Computed values

compound, symmetry, theory, remark, result, experimental value
Cd₂FeSbO₆, "R3, rhombohedral", r2SCAN, without scattering by spins, "a-axis lattice thermal conductivity at room temperature (r2SCAN, phonon BTE) 6.17 W/m·K; r2SCAN lattice thermal conductivity κL in the b direction at room temperature from the phonon Boltzmann equation 6.17 W/m·K; lattice thermal conductivity along the c axis at room temperature (BTE, r2SCAN) 5.35 W/m·K; isotropic average of the lattice thermal conductivity tensor at room temperature without isotopic disorder (phonon Boltzmann equation, r2SCAN meta-GGA) 5.95 W/m·K; lattice thermal conductivity along the most conductive direction at room temperature (BTE, r2SCAN) 6.17 W/m·K", -
ZnBeSe2, I-42d, r²SCAN+rVV10, -, "a-axis lattice thermal conductivity at room temperature (r2SCAN, phonon BTE) 18.70 W/m·K; r2SCAN lattice thermal conductivity κL in the b direction at room temperature from the phonon Boltzmann equation 18.70 W/m·K; lattice thermal conductivity along the c axis at room temperature (BTE, r2SCAN) 18.14 W/m·K; phonon mean free path at 50% cumulative lattice thermal conductivity at room temperature (BTE, r2SCAN) 175.1 nm; isotropic average of the lattice thermal conductivity tensor at room temperature without isotopic disorder (phonon Boltzmann equation, r2SCAN meta-GGA) 19.91 W/m·K; relative weight of four-phonon processes in the scattering of heat-conducting phonons at room temperature (r2SCAN Boltzmann transport) 8.6 %", -
Al2Se2S, Imm2, r2SCAN, -, "a-axis lattice thermal conductivity at room temperature (r2SCAN, phonon BTE) 20.16 W/m·K; r2SCAN lattice thermal conductivity κL in the b direction at room temperature from the phonon Boltzmann equation 10.24 W/m·K; lattice thermal conductivity along the c axis at room temperature (BTE, r2SCAN) 8.88 W/m·K; phonon mean free path at 50% cumulative lattice thermal conductivity at room temperature (BTE, r2SCAN) 78.2 nm; isotropic average of the lattice thermal conductivity tensor at room temperature without isotopic disorder (phonon Boltzmann equation, r2SCAN meta-GGA) 13.68 W/m·K; relative weight of four-phonon processes in the scattering of heat-conducting phonons at room temperature (r2SCAN Boltzmann transport) 11.3 %", -
Nb₂S₉, "P1̄, triclinic", r²SCAN+rVV10, -, "a-axis lattice thermal conductivity at room temperature (r2SCAN, phonon BTE) 2.56 W/m·K; r2SCAN lattice thermal conductivity κL in the b direction at room temperature from the phonon Boltzmann equation 2.23 W/m·K; lattice thermal conductivity along the c axis at room temperature (BTE, r2SCAN) 2.23 W/m·K; phonon mean free path at 50% cumulative lattice thermal conductivity at room temperature (BTE, r2SCAN) 30.7 nm; isotropic average of the lattice thermal conductivity tensor at room temperature without isotopic disorder (phonon Boltzmann equation, r2SCAN meta-GGA) 2.62 W/m·K; relative weight of four-phonon processes in the scattering of heat-conducting phonons at room temperature (r2SCAN Boltzmann transport) 11.5 %", -
Pr₂CF₂, "P3̄m1, trigonal", r²SCAN+rVV10, -, "a-axis lattice thermal conductivity at room temperature (r2SCAN, phonon BTE) 5.93 W/m·K; r2SCAN lattice thermal conductivity κL in the b direction at room temperature from the phonon Boltzmann equation 5.93 W/m·K; lattice thermal conductivity along the c axis at room temperature (BTE, r2SCAN) 5.50 W/m·K; phonon mean free path at 50% cumulative lattice thermal conductivity at room temperature (BTE, r2SCAN) 20.1 nm; isotropic average of the lattice thermal conductivity tensor at room temperature without isotopic disorder (phonon Boltzmann equation, r2SCAN meta-GGA) 5.79 W/m·K; relative weight of four-phonon processes in the scattering of heat-conducting phonons at room temperature (r2SCAN Boltzmann transport) 6.0 %", -
PbGa₂O₄, "Ama2, orthorhombic", r2SCAN, -, "a-axis lattice thermal conductivity at room temperature (r2SCAN, phonon BTE) 1.18 W/m·K; r2SCAN lattice thermal conductivity κL in the b direction at room temperature from the phonon Boltzmann equation 1.32 W/m·K; lattice thermal conductivity along the c axis at room temperature (BTE, r2SCAN) 1.16 W/m·K; phonon mean free path at 50% cumulative lattice thermal conductivity at room temperature (BTE, r2SCAN) 3.6 nm; isotropic average of the lattice thermal conductivity tensor at room temperature without isotopic disorder (phonon Boltzmann equation, r2SCAN meta-GGA) 1.22 W/m·K; relative weight of four-phonon processes in the scattering of heat-conducting phonons at room temperature (r2SCAN Boltzmann transport) 29.7 %", -
ε-Ag₂V₄O₁₁, -, r2SCAN, -, "a-axis lattice thermal conductivity at room temperature (r2SCAN, phonon BTE) 1.12 W/m·K; r2SCAN lattice thermal conductivity κL in the b direction at room temperature from the phonon Boltzmann equation 3.14 W/m·K; lattice thermal conductivity along the c axis at room temperature (BTE, r2SCAN) 1.17 W/m·K; phonon mean free path at 50% cumulative lattice thermal conductivity at room temperature (BTE, r2SCAN) 2.2 nm; isotropic average of the lattice thermal conductivity tensor at room temperature without isotopic disorder (phonon Boltzmann equation, r2SCAN meta-GGA) 1.88 W/m·K; relative weight of four-phonon processes in the scattering of heat-conducting phonons at room temperature (r2SCAN Boltzmann transport) 14.5 %", -
calcite-type AlBO₃, -, r²SCAN+rVV10, -, "a-axis lattice thermal conductivity at room temperature (r2SCAN, phonon BTE) 48.37 W/m·K; r2SCAN lattice thermal conductivity κL in the b direction at room temperature from the phonon Boltzmann equation 48.37 W/m·K; lattice thermal conductivity along the c axis at room temperature (BTE, r2SCAN) 45.33 W/m·K; phonon mean free path at 50% cumulative lattice thermal conductivity at room temperature (BTE, r2SCAN) 40.4 nm; isotropic average of the lattice thermal conductivity tensor at room temperature without isotopic disorder (phonon Boltzmann equation, r2SCAN meta-GGA) 48.06 W/m·K; relative weight of four-phonon processes in the scattering of heat-conducting phonons at room temperature (r2SCAN Boltzmann transport) 3.1 %", -
chalcopyrite ZnSiAs₂, "I4̄2d, tetragonal", r²SCAN+rVV10, -, "a-axis lattice thermal conductivity at room temperature (r2SCAN, phonon BTE) 23.60 W/m·K; r2SCAN lattice thermal conductivity κL in the b direction at room temperature from the phonon Boltzmann equation 23.60 W/m·K; lattice thermal conductivity along the c axis at room temperature (BTE, r2SCAN) 21.35 W/m·K; phonon mean free path at 50% cumulative lattice thermal conductivity at room temperature (BTE, r2SCAN) 272.9 nm; isotropic average of the lattice thermal conductivity tensor at room temperature without isotopic disorder (phonon Boltzmann equation, r2SCAN meta-GGA) 23.78 W/m·K; relative weight of four-phonon processes in the scattering of heat-conducting phonons at room temperature (r2SCAN Boltzmann transport) 10.0 %", "thermal conductivity 14 W/(m K) (300 K), thermal conductivity 14 W/(m K) (300 K)"
ScPtBi, "F4̄3m, cubic", r2SCAN, without scattering by electrons, "a-axis lattice thermal conductivity at room temperature (r2SCAN, phonon BTE) 12.04 W/m·K; r2SCAN lattice thermal conductivity κL in the b direction at room temperature from the phonon Boltzmann equation 12.04 W/m·K; lattice thermal conductivity along the c axis at room temperature (BTE, r2SCAN) 12.04 W/m·K; isotropic average of the lattice thermal conductivity tensor at room temperature without isotopic disorder (phonon Boltzmann equation, r2SCAN meta-GGA) 12.08 W/m·K; lattice thermal conductivity along the most conductive direction at room temperature (BTE, r2SCAN) 12.04 W/m·K", -
Ba2Mg2Sb3, C2/m, r²SCAN+rVV10, -, "a-axis lattice thermal conductivity at room temperature (r2SCAN, phonon BTE) 2.15 W/m·K; r2SCAN lattice thermal conductivity κL in the b direction at room temperature from the phonon Boltzmann equation 2.90 W/m·K; lattice thermal conductivity along the c axis at room temperature (BTE, r2SCAN) 2.29 W/m·K; phonon mean free path at 50% cumulative lattice thermal conductivity at room temperature (BTE, r2SCAN) 27.9 nm; isotropic average of the lattice thermal conductivity tensor at room temperature without isotopic disorder (phonon Boltzmann equation, r2SCAN meta-GGA) 2.42 W/m·K; relative weight of four-phonon processes in the scattering of heat-conducting phonons at room temperature (r2SCAN Boltzmann transport) 9.0 %", -
Ca₃UO₆, "R3̄, rhombohedral", r2SCAN, -, "a-axis lattice thermal conductivity at room temperature (r2SCAN, phonon BTE) 6.32 W/m·K; r2SCAN lattice thermal conductivity κL in the b direction at room temperature from the phonon Boltzmann equation 6.32 W/m·K; lattice thermal conductivity along the c axis at room temperature (BTE, r2SCAN) 6.03 W/m·K; phonon mean free path at 50% cumulative lattice thermal conductivity at room temperature (BTE, r2SCAN) 55.2 nm; isotropic average of the lattice thermal conductivity tensor at room temperature without isotopic disorder (phonon Boltzmann equation, r2SCAN meta-GGA) 6.24 W/m·K; relative weight of four-phonon processes in the scattering of heat-conducting phonons at room temperature (r2SCAN Boltzmann transport) 3.1 %", -
AgZn₂InTe₄, "I4̄2m, tetragonal", r2SCAN, -, "a-axis lattice thermal conductivity at room temperature (r2SCAN, phonon BTE) 3.85 W/m·K; r2SCAN lattice thermal conductivity κL in the b direction at room temperature from the phonon Boltzmann equation 3.85 W/m·K; lattice thermal conductivity along the c axis at room temperature (BTE, r2SCAN) 3.62 W/m·K; phonon mean free path at 50% cumulative lattice thermal conductivity at room temperature (BTE, r2SCAN) 111.0 nm; isotropic average of the lattice thermal conductivity tensor at room temperature without isotopic disorder (phonon Boltzmann equation, r2SCAN meta-GGA) 3.80 W/m·K; relative weight of four-phonon processes in the scattering of heat-conducting phonons at room temperature (r2SCAN Boltzmann transport) 21.0 %", -
delta-AlO(OH), "Pmn2₁, orthorhombic", r2SCAN, -, "a-axis lattice thermal conductivity at room temperature (r2SCAN, phonon BTE) 40.26 W/m·K; r2SCAN lattice thermal conductivity κL in the b direction at room temperature from the phonon Boltzmann equation 22.58 W/m·K; lattice thermal conductivity along the c axis at room temperature (BTE, r2SCAN) 24.92 W/m·K; phonon mean free path at 50% cumulative lattice thermal conductivity at room temperature (BTE, r2SCAN) 24.9 nm; isotropic average of the lattice thermal conductivity tensor at room temperature without isotopic disorder (phonon Boltzmann equation, r2SCAN meta-GGA) 29.39 W/m·K; relative weight of four-phonon processes in the scattering of heat-conducting phonons at room temperature (r2SCAN Boltzmann transport) 5.0 %", "thermal conductivity 10.9 W/(m K) (polycrystal, 295 K, time-domain thermoreflectance)"
Cu₂Ga₂TeSe₃, "C2, monoclinic", r2SCAN, -, "a-axis lattice thermal conductivity at room temperature (r2SCAN, phonon BTE) 7.51 W/m·K; r2SCAN lattice thermal conductivity κL in the b direction at room temperature from the phonon Boltzmann equation 6.44 W/m·K; lattice thermal conductivity along the c axis at room temperature (BTE, r2SCAN) 6.99 W/m·K; phonon mean free path at 50% cumulative lattice thermal conductivity at room temperature (BTE, r2SCAN) 174.2 nm; isotropic average of the lattice thermal conductivity tensor at room temperature without isotopic disorder (phonon Boltzmann equation, r2SCAN meta-GGA) 7.08 W/m·K; relative weight of four-phonon processes in the scattering of heat-conducting phonons at room temperature (r2SCAN Boltzmann transport) 12.4 %", -
Hf₂TiO₆, "P4₂/mnm, tetragonal", r2SCAN, -, "a-axis lattice thermal conductivity at room temperature (r2SCAN, phonon BTE) 7.11 W/m·K; r2SCAN lattice thermal conductivity κL in the b direction at room temperature from the phonon Boltzmann equation 7.11 W/m·K; lattice thermal conductivity along the c axis at room temperature (BTE, r2SCAN) 8.28 W/m·K; phonon mean free path at 50% cumulative lattice thermal conductivity at room temperature (BTE, r2SCAN) 19.9 nm; isotropic average of the lattice thermal conductivity tensor at room temperature without isotopic disorder (phonon Boltzmann equation, r2SCAN meta-GGA) 7.55 W/m·K; relative weight of four-phonon processes in the scattering of heat-conducting phonons at room temperature (r2SCAN Boltzmann transport) 11.0 %", -
wurtzstannite Cu₂ZnSiSe₄, -, r2SCAN, -, "a-axis lattice thermal conductivity at room temperature (r2SCAN, phonon BTE) 4.93 W/m·K; r2SCAN lattice thermal conductivity κL in the b direction at room temperature from the phonon Boltzmann equation 4.31 W/m·K; lattice thermal conductivity along the c axis at room temperature (BTE, r2SCAN) 5.45 W/m·K; phonon mean free path at 50% cumulative lattice thermal conductivity at room temperature (BTE, r2SCAN) 170.7 nm; isotropic average of the lattice thermal conductivity tensor at room temperature without isotopic disorder (phonon Boltzmann equation, r2SCAN meta-GGA) 4.94 W/m·K; relative weight of four-phonon processes in the scattering of heat-conducting phonons at room temperature (r2SCAN Boltzmann transport) 12.3 %", -
ordered Mg₀.₅Hg₀.₅Se, "Pmn2₁, orthorhombic", r2SCAN, -, "a-axis lattice thermal conductivity at room temperature (r2SCAN, phonon BTE) 1.17 W/m·K; r2SCAN lattice thermal conductivity κL in the b direction at room temperature from the phonon Boltzmann equation 0.50 W/m·K; lattice thermal conductivity along the c axis at room temperature (BTE, r2SCAN) 0.81 W/m·K; phonon mean free path at 50% cumulative lattice thermal conductivity at room temperature (BTE, r2SCAN) 8.5 nm; isotropic average of the lattice thermal conductivity tensor at room temperature without isotopic disorder (phonon Boltzmann equation, r2SCAN meta-GGA) 0.84 W/m·K; relative weight of four-phonon processes in the scattering of heat-conducting phonons at room temperature (r2SCAN Boltzmann transport) 36.0 %", -
YGa₃N₄, "Cm, monoclinic", r2SCAN, -, "a-axis lattice thermal conductivity at room temperature (r2SCAN, phonon BTE) 20.87 W/m·K; r2SCAN lattice thermal conductivity κL in the b direction at room temperature from the phonon Boltzmann equation 35.27 W/m·K; lattice thermal conductivity along the c axis at room temperature (BTE, r2SCAN) 17.87 W/m·K; phonon mean free path at 50% cumulative lattice thermal conductivity at room temperature (BTE, r2SCAN) 54.9 nm; isotropic average of the lattice thermal conductivity tensor at room temperature without isotopic disorder (phonon Boltzmann equation, r2SCAN meta-GGA) 24.72 W/m·K; relative weight of four-phonon processes in the scattering of heat-conducting phonons at room temperature (r2SCAN Boltzmann transport) 3.0 %", -
In₂TiO₅, "Pnma, orthorhombic", r2SCAN, -, "a-axis lattice thermal conductivity at room temperature (r2SCAN, phonon BTE) 5.29 W/m·K; r2SCAN lattice thermal conductivity κL in the b direction at room temperature from the phonon Boltzmann equation 5.90 W/m·K; lattice thermal conductivity along the c axis at room temperature (BTE, r2SCAN) 4.49 W/m·K; phonon mean free path at 50% cumulative lattice thermal conductivity at room temperature (BTE, r2SCAN) 50.1 nm; isotropic average of the lattice thermal conductivity tensor at room temperature without isotopic disorder (phonon Boltzmann equation, r2SCAN meta-GGA) 5.24 W/m·K; relative weight of four-phonon processes in the scattering of heat-conducting phonons at room temperature (r2SCAN Boltzmann transport) 5.8 %", -
Na₃CuTe₂, "Pnma, orthorhombic", r²SCAN+rVV10, -, "a-axis lattice thermal conductivity at room temperature (r2SCAN, phonon BTE) 0.78 W/m·K; r2SCAN lattice thermal conductivity κL in the b direction at room temperature from the phonon Boltzmann equation 1.35 W/m·K; lattice thermal conductivity along the c axis at room temperature (BTE, r2SCAN) 0.56 W/m·K; phonon mean free path at 50% cumulative lattice thermal conductivity at room temperature (BTE, r2SCAN) 10.9 nm; isotropic average of the lattice thermal conductivity tensor at room temperature without isotopic disorder (phonon Boltzmann equation, r2SCAN meta-GGA) 0.90 W/m·K; relative weight of four-phonon processes in the scattering of heat-conducting phonons at room temperature (r2SCAN Boltzmann transport) 11.0 %", -
SrZnOTe, "P6₃mc, hexagonal", r2SCAN, -, "a-axis lattice thermal conductivity at room temperature (r2SCAN, phonon BTE) 5.89 W/m·K; r2SCAN lattice thermal conductivity κL in the b direction at room temperature from the phonon Boltzmann equation 5.89 W/m·K; lattice thermal conductivity along the c axis at room temperature (BTE, r2SCAN) 2.31 W/m·K; phonon mean free path at 50% cumulative lattice thermal conductivity at room temperature (BTE, r2SCAN) 23.2 nm; isotropic average of the lattice thermal conductivity tensor at room temperature without isotopic disorder (phonon Boltzmann equation, r2SCAN meta-GGA) 4.77 W/m·K; relative weight of four-phonon processes in the scattering of heat-conducting phonons at room temperature (r2SCAN Boltzmann transport) 10.9 %", -
thorium brannerite (ThTi₂O₆), -, r2SCAN, -, "a-axis lattice thermal conductivity at room temperature (r2SCAN, phonon BTE) 3.22 W/m·K; r2SCAN lattice thermal conductivity κL in the b direction at room temperature from the phonon Boltzmann equation 5.28 W/m·K; lattice thermal conductivity along the c axis at room temperature (BTE, r2SCAN) 3.08 W/m·K; phonon mean free path at 50% cumulative lattice thermal conductivity at room temperature (BTE, r2SCAN) 32.8 nm; isotropic average of the lattice thermal conductivity tensor at room temperature without isotopic disorder (phonon Boltzmann equation, r2SCAN meta-GGA) 3.99 W/m·K; relative weight of four-phonon processes in the scattering of heat-conducting phonons at room temperature (r2SCAN Boltzmann transport) 16.3 %", -
Al₂Se₃, "Cc, monoclinic", r2SCAN, -, "a-axis lattice thermal conductivity at room temperature (r2SCAN, phonon BTE) 4.97 W/m·K; r2SCAN lattice thermal conductivity κL in the b direction at room temperature from the phonon Boltzmann equation 4.18 W/m·K; lattice thermal conductivity along the c axis at room temperature (BTE, r2SCAN) 6.97 W/m·K; phonon mean free path at 50% cumulative lattice thermal conductivity at room temperature (BTE, r2SCAN) 84.8 nm; isotropic average of the lattice thermal conductivity tensor at room temperature without isotopic disorder (phonon Boltzmann equation, r2SCAN meta-GGA) 5.33 W/m·K; relative weight of four-phonon processes in the scattering of heat-conducting phonons at room temperature (r2SCAN Boltzmann transport) 12.0 %", -